Compound & Symmetry & Case & Theory & Result & observed \\
\hline
orthorhombic C$_{4}$Hf$_{3}$W & Cmmm, orthorhombic & (201) facet, slab: large & RPBE & DFT-RPBE adsorption energy E$_{ads}$ of H 0.11 eV & - \\
rhombohedral O$_{3}$TiV & R$\bar{3}$, rhombohedral & neutral O monovacancy, O-rich limit & DFT (r2SCAN) & defect formation enthalpy ΔH$_{f}$ 6.17 eV & - \\
orthorhombic tungsten disilicide (WSi$_{2}$) & Fddd, orthorhombic & (311) facet & DFT (r2SCAN) & specific surface energy 1.84 J m-2 & - \\
defect chalcopyrite Al$_{2}$HgS$_{4}$ & - & - & DFT (r2SCAN) & mean atomic volume 22.7 Å³/atom & volume = 22.07 Å³/atom (diffraction) \\
trigonal B$_{3}$HfMg$_{2}$ & P$\bar{3}$m1, trigonal & (0001) facet & DFT (r2SCAN) & specific surface energy 0.72 J m-2 & - \\
Zr19TiSnSb12N3 & Cm & - & DFT (r2SCAN) & total magnetic moment per atom 0.00 μ_B/atom & - \\
hexagonal thorium monocarbide (ThC) & P6$_{3}$/mmc, hexagonal & - & the RPA on formation and cohesion (on r2SCAN's orbitals) & compound formation energy from RPA total energies -0.36 eV/atom & ThC (Fm-3m): formation enthalpy = -123.8 kJ/mol (298 K, standard enthalpy of formation) \\
tetragonal BaPtSi$_{3}$ & I4mm, tetragonal & - & DFT (r2SCAN) & mean atomic volume 19.7 Å³/atom & - \\
tetragonal Cd$_{2}$SeTe & P$\bar{4}$m2, tetragonal & neutral Se monovacancy & r2SCAN+rVV10 & net magnetic moment of the vacancy supercell relative to the pristine supercell 0.00 Bohr magnetons & - \\
tetragonal Ag$_{4}$Al$_{4}$GeTe$_{16}$Zn$_{7}$ & P$\bar{4}$, tetragonal & carriers: holes & HSE06 with spin-orbit coupling where it matters, averaged at 300 K, over all directions & average hole effective mass (HSE06) 0.81 m_e & - \\
orthorhombic Li$_{2}$O$_{6}$PbTe & Pnn2, orthorhombic & - & r2SCAN+rVV10 & mean atomic volume 10.8 Å³/atom & - \\
Nb5WOs2 & R-3m & (11-20) surface & DFT (r2SCAN) & specific surface energy 2.86 J m-2 & - \\
RaO & Fm-3m & - & G0W0 from r2SCAN & theoretical minimum direct gap minus fundamental gap from G0W0, excluding exciton binding 0.00 eV & - \\
orthorhombic GeMoO$_{4}$ & Cmmm, orthorhombic & (130) facet & r2SCAN+U & specific surface energy 1.32 J m-2 & - \\
orthorhombic bismuth pentafluoride (BiF$_{5}$) & Pnma, orthorhombic & - & hybrid DFT (HSE06) & theoretical min. direct gap 4.16 eV; theoretical E$_{gap}$ with SO coupling 4.21 eV & - \\
monoclinic HfNb$_{5}$S$_{8}$ & Pm, monoclinic & - & DFT (r2SCAN) & mean atomic volume 19.9 Å³/atom & - \\
tetragonal Au$_{2}$GeO$_{4}$Zn & I$\bar{4}$2d, tetragonal & (110) facet & DFT (r2SCAN) & specific surface energy 0.78 J m-2 & - \\
rhombohedral N$_{4}$TiZr$_{3}$ & R$\bar{3}$m, rhombohedral & - & DFT (r2SCAN) & E$_{f}$ -1.90 eV/atom & - \\
barium nickelate & P6$_3$/mmc & - & DFT (r2SCAN) & E$_{f}$ -1.82 eV/atom & - \\
hexagonal magnesium oxide (MgO) & P6$_{3}$/mmc, hexagonal & - & DFT (r2SCAN) & theoretical band gap 5.39 eV & MgO (Fm-3m): band gap = 7.7 eV (approximate) \\
orthorhombic O$_{12}$V$_{3}$W$_{2}$ & Pbcn, orthorhombic & (011) facet & DFT (r2SCAN) & E$_{ad}$ of H using r²SCAN -0.12 eV; E$_{ad}$ of Cl using r²SCAN -1.61 eV; hydrogen adsorption energy minus chlorine adsorption energy with the r2SCAN meta-GGA functional 1.48 eV & - \\
triclinic Ag$_{6}$As$_{6}$GdLiO$_{24}$Sr$_{4}$ & P$\bar{1}$, triclinic & - & DFT (r2SCAN) & ρ 5.42 g/cc; energy relative to competing phases 60 meV atom⁻¹; E$_{coh}$ 4.52 eV/atom & - \\
hexagonal AsBaCu & P6$_{3}$/mmc, hexagonal & - & r2SCAN+rVV10, from the elastic constants & longitudinal sound velocity v$_{l}$ (polycrystalline average) 4.26 km s⁻¹; shear-wave speed in the polycrystal 2.52 km s⁻¹; Θ$_{D}$ (elastic) 284 K & - \\
Lu2Zn6Th2O6S7 & P3m1 & - & DFT (r2SCAN) & total magnetic moment per atom 0.00 μ_B/atom & - \\